formula & space group & system & method & remark & calculated band gap [eV] & measured \\
\hline
KBaZrNbO$_6$ & F-43m & - & HSE06@PBE & - & 4.2 & - \\
Cu2TiP2Cl2 & Fmm2 & - & DFT-LDA & - & 0.1 & - \\
SiGe & Pmma & +3.6% uniaxial strain along [001], other dimensions held & DFT (PBEsol) & doubtful: so small a gap may close between the k-points & 0.0 & Si0.5Ge0.5 (alloy, amorphous): optical gap 1.43 eV (film, hydrogenated a-Si,Ge:H, about 50 at.% Ge, magnetron sputtered, Tauc plot) \\
CuAlAsBr & I212121 & +1.6% biaxial strain in the (001) plane & DFT-LDA & - & 1.0 & - \\
AgPb$_3$ & Pm-3m & lattice parameters set to AgSb$_3$ values & DFT (PBE) & - & 0.0 & - \\
ZrPtS$_2$Se$_2$ & - & atomically thin sheet & DFT (r2SCAN) & - & 0.9 & - \\
SiSn & P3m1 & - & HSE06@PBE & - & 0.6 & - \\
CdHg$_3$Br$_8$ & P-42m & ε$_{biax}$ = +2% in the (001) plane, all other strains zero & PBE0@PBE & - & 3.4 & - \\
4H-SiC & - & ε$_{biax}$ = +1.5% in the (0001) plane, all other strains zero & SCAN & - & 2.6 & unstrained SiC (4H, P63mc): band gap 3.2 eV (indirect) \\
CoNi$_3$Si$_4$ & Pm & ε$_{biax}$ = +4.5% in the (010) plane, all other strains zero & DFT (PBE) & - & 0.0 & - \\
SrHf$_5$ & P2/m & +1.5% [010] uniaxial strain & DFT (r2SCAN) & - & 0.0 & - \\
InAg3O2 & R-3m & at 7.5 GPa & DFT (r2SCAN) & - & 0.0 & - \\
Cu$_4$In$_3$GaO$_8$ & P2/m & under an applied pressure of 3 GPa & DFT (PBE) & - & 0.3 & - \\
In2TeSe & - & sheet & DFT-LDA & - & 1.1 & - \\
In$_2$GaP$_2$As & Imm2 & - & GW (G0W0 from PBE) & - & 0.7 & - \\
Ba$_2$InSbSe$_5$ & Cmc2$_1$ & +1.5% [001] uniaxial strain & revPBE+D3 & - & 0.9 & unstrained Ba2InSbSe5 (Cmc21): band gap 1.92 eV (powder) \\
Ta3VC4 & P21/m & +2% biaxial strain in the (001) plane & LAK & - & 0.0 & - \\
CdZnS2 & P3m1 & -3% biaxial strain in the (11-20) plane, other dimensions held & HSE06@PBE & - & 2.6 & - \\
CsTlF3 & Fm-3m & - & DFT-LDA & - & 1.6 & - \\
Ba$_2$LaNbO$_6$ & C2/m & - & DFT (PBE) & - & 3.1 & - \\
cubic PbZrO$_3$ & Pm-3m & under an applied pressure of 2 GPa & DFT-LDA & - & 2.3 & - \\
ZnIn$_2$SnO$_6$ & P-6m2 & under an applied pressure of 15 GPa & hybrid DFT (HSE06) & - & 0.4 & - \\
NaTiNBr & R3m & - & optB86b-vdW & - & 0.0 & - \\
HfZrO$_4$ & Pc & under an applied pressure of 4 GPa & DFT (r2SCAN) & - & 4.5 & - \\